formula	space group	system	functional	average volume per atom [Å³/atom]	measured
Gd2Sn2O7	C2/m	-	CHGNet 0.3.0 (machine-learned potential)	17	-
Zn₄AuHf	P6/mmm	-	MACE-MPA-0 (machine-learned potential)	16	-
PdNa₂O₃	C2/m	-	LDA+U	11	-
Al₈Ir	I4/mmm	under biaxial strain of -1.5% in the (110) plane	HISS	15	-
Co5Ni	Cmmm	-	PBEsol	10	-
L12 Pd₃Ti	-	under biaxial strain of -1.2% in the (111) plane	HSE06	14	unstrained Pd3Ti (Pm-3m): volume 13.94 Å³/atom (diffraction)
Mo₇Ni	P4/mmm	-	PBEsol	15	-
InB₂Al₂P₅	C222₁	-	SevenNet-0 (machine-learned potential)	18	-